Calculated properties

TaPtSSe3 [P3m1] was studied in r2SCAN+D3(BJ), where its unit-cell parameter a equals 3.569 Å and its c-axis lattice parameter equals 11.77 Å.
Cd incorporated on the Al sublattice (Cd_{Al}) (7-fold site) in SrY2Ag2Al7 [R-3m] (sublattice concentration 1/28) was studied in r²SCAN, where its unit-cell parameter a equals 5.629 Å, its c-axis lattice parameter equals 26.56 Å, its mean dopant-site bond length (CN = 7) equals 2.837 Å and its change in cell volume per atom equals 0.610 %.
Bi substituting for Os in ZnOsF6 [R-3] (1 in 4) was studied in r²SCAN, where its unit-cell parameter a equals 5.075 Å, its c-axis lattice parameter equals 14.39 Å, its mean dopant-site bond length (CN = 6) equals 2.254 Å and its change in cell volume per atom equals 6.391 %.
Within HSE06, MgHg2Te3 [Imm2] is found to have a unit-cell parameter a of 4.631 Å, a lattice constant b of 13.84 Å, a c-axis lattice parameter of 6.514 Å, a ρ of 6.428 g/cm³, a mean distance to the closest neighbouring atom of 2.812 Å and a shortest interatomic distance of 2.795 Å.
L21 TiCu2In was studied in r²SCAN, where its unit-cell parameter a equals 6.205 Å. Experimentally, it has a = 6.222 Å (diffraction).
Within r²SCAN, Ag incorporated on the Ir sublattice (Ag_{Ir}) in SrIrNi [Imma] (sublattice concentration 1/12) is found to have a unit-cell parameter a of 5.347 Å, a lattice constant b of 5.344 Å, a c-axis lattice parameter of 7.532 Å, a mean dopant-site bond length (CN = 6) of 2.755 Å and a change in cell volume per atom of 0.745 %.
Sr substituting for Rb in RbKCd2As2 [P4mm] (1 in 4) was studied in r²SCAN, where its unit-cell parameter a equals 4.649 Å, its c-axis lattice parameter equals 7.953 Å, its mean dopant-site bond length (CN = 9) equals 3.422 Å and its change in cell volume per atom equals -0.480 %.
AgSnSb [F-43m] was studied in r²SCAN, where its unit-cell parameter a equals 6.809 Å.
Within r²SCAN, Nb substituting for Cu in theta-Al2Cu [I4/mcm] (12.5% Nb) is found to have a unit-cell parameter a of 6.061 Å, a c-axis lattice parameter of 4.899 Å, a mean dopant-site bond length (CN = 10) of 2.659 Å and a change in cell volume per atom of 4.196 %.
Within r²SCAN, Ge7Si [P1] is found to have a unit-cell parameter a of 3.988 Å, a lattice constant b of 6.905 Å and a c-axis lattice parameter of 6.907 Å.
Within r²SCAN, vanadium incorporated on the Ti sublattice (site 2 of 2) in AgCrTiS4 [P2] (sublattice concentration 1/4) is found to have a unit-cell parameter a of 5.952 Å, a lattice constant b of 6.965 Å, a c-axis lattice parameter of 6.463 Å, a mean dopant-site bond length (CN = 6) of 2.393 Å and a change in cell volume per atom of -0.309 %.
Cd2HgS3 [P63mc] was studied in r²SCAN, where its unit-cell parameter a equals 4.175 Å and its c-axis lattice parameter equals 20.36 Å.
Mo incorporated on the Al sublattice (Mo_{Al}) in rock-salt aluminium nitride (sublattice concentration 1/27) was studied in HSE06, where its unit-cell parameter a equals 4.051 Å, its mean dopant-site bond length (CN = 6) equals 2.114 Å and its change in cell volume per atom equals 1.546 %.
PtCu6Zn [P4/mmm] was studied in r²SCAN, where its unit-cell parameter a equals 5.172 Å and its c-axis lattice parameter equals 3.653 Å.
Within PBEsol, Ni incorporated on the Al sublattice (Ni_{Al}) in D0c Pt3Al (sublattice concentration 1/8) is found to have a unit-cell parameter a of 5.474 Å, a c-axis lattice parameter of 7.731 Å, a mean dopant-site bond length (CN = 12) of 2.729 Å and a change in cell volume per atom of -0.548 %.
MgZnIn4O8 [R3m] was studied in r²SCAN, where its unit-cell parameter a equals 6.344 Å and its c-axis lattice parameter equals 15.19 Å.
Hg incorporated on the Zn sublattice (Hg_{Zn}) in ecandrewsite (zinc metatitanate) (sublattice concentration 1/8) was studied in r²SCAN, where its unit-cell parameter a equals 5.110 Å, its c-axis lattice parameter equals 13.99 Å, its mean dopant-site bond length (CN = 6) equals 2.319 Å and its change in cell volume per atom equals 2.366 %.
Within r²SCAN, Zn incorporated on the In sublattice (Zn_{In}) in Ni2AuIn2 [P4/mbm] (sublattice concentration 1/12) is found to have a unit-cell parameter a of 6.875 Å, a c-axis lattice parameter of 3.343 Å, a mean dopant-site bond length (CN = 6) of 2.510 Å and a change in cell volume per atom of -1.314 %.
Within r²SCAN, Fe incorporated on the vanadium sublattice (Fe_{V}) (9-fold site) in V3Al [P4/mmm] (sublattice concentration 1/24) (remark: doubtful) is found to have a unit-cell parameter a of 3.065 Å, a c-axis lattice parameter of 5.991 Å, a mean dopant-site bond length (CN = 9) of 2.619 Å and a change in cell volume per atom of 2.324 %.
Within r²SCAN, Sr incorporated on the La sublattice (Sr_{La}) in Rb2LaBiS4 [P2/m] (sublattice concentration 1/4) is found to have a unit-cell parameter a of 7.329 Å, a lattice constant b of 4.245 Å, a c-axis lattice parameter of 8.064 Å, a mean dopant-site bond length (CN = 6) of 2.981 Å and a change in cell volume per atom of 0.031 %.
Within r²SCAN, SrYCuSe3 [P21/m] is found to have a unit-cell parameter a of 8.558 Å, a lattice constant b of 4.078 Å and a c-axis lattice parameter of 9.028 Å.
W incorporated on the Hf sublattice (W_{Hf}) in HfPdSi [Pnma] (with 12.5% tungsten) was studied in r²SCAN, where its unit-cell parameter a equals 6.513 Å, its lattice constant b equals 3.862 Å, its c-axis lattice parameter equals 7.523 Å, its mean dopant-site bond length (CN = 15) equals 2.990 Å and its change in cell volume per atom equals -1.592 %.
Within r²SCAN, Al4Zr2C5 [R-3m] is found to have a unit-cell parameter a of 3.342 Å and a c-axis lattice parameter of 41.02 Å.
Within r²SCAN, Cu incorporated on the Mn sublattice (Cu_{Mn}) in orthorhombic MnAl6 (sublattice concentration 1/4) is found to have a unit-cell parameter a of 7.434 Å, a lattice constant b of 6.478 Å, a c-axis lattice parameter of 8.745 Å, a mean dopant-site bond length (CN = 10) of 2.595 Å and a change in cell volume per atom of 0.662 %.
Within PBEsol, Ti2CoCu [P4mm] is found to have a unit-cell parameter a of 3.028 Å and a c-axis lattice parameter of 17.51 Å.
W5Al2C3 [R-3m] was studied in r²SCAN (remark: doubtful: the cell's symmetry or starting geometry may have kept it from a lower structure), where its unit-cell parameter a equals 3.014 Å and its c-axis lattice parameter equals 48.53 Å.
ZrCuSi2 [P4/nmm] was studied in PBEsol, where its unit-cell parameter a equals 3.675 Å and its c-axis lattice parameter equals 8.977 Å.
SrIn2N2 [P63/mmc] was studied in r²SCAN, where its unit-cell parameter a equals 3.509 Å, its c-axis lattice parameter equals 16.48 Å, its ρ equals 6.522 g/cm³, its mean distance to the closest neighbouring atom equals 2.350 Å and its shortest interatomic distance equals 2.279 Å.
Ti2VFe [P4/mmm] was studied in PBEsol, where its unit-cell parameter a equals 2.930 Å, its c-axis lattice parameter equals 6.297 Å, its ρ equals 6.222 g/cm³, its mean distance to the closest neighbouring atom equals 2.568 Å and its shortest interatomic distance equals 2.533 Å.
Sb incorporated on the Sn sublattice (Sb_{Sn}) (site 2 of 3) in ordered Sn0.5Ge0.5 [P-1] (sublattice concentration 1/12) was studied in r²SCAN, where its unit-cell parameter a equals 4.360 Å, its lattice constant b equals 7.556 Å, its c-axis lattice parameter equals 11.41 Å, its mean dopant-site bond length (CN = 4) equals 2.802 Å and its change in cell volume per atom equals 1.193 %.
Within r²SCAN, Nb incorporated on the Cr sublattice (Nb_{Cr}) in CrMnAl [I4mm] (sublattice concentration 1/9) is found to have a unit-cell parameter a of 2.873 Å, a c-axis lattice parameter of 8.792 Å, a mean dopant-site bond length (CN = 13) of 2.672 Å and a change in cell volume per atom of 2.687 %.
GaAl3N3As [P3m1] was studied in r²SCAN, where its unit-cell parameter a equals 3.310 Å and its c-axis lattice parameter equals 11.09 Å.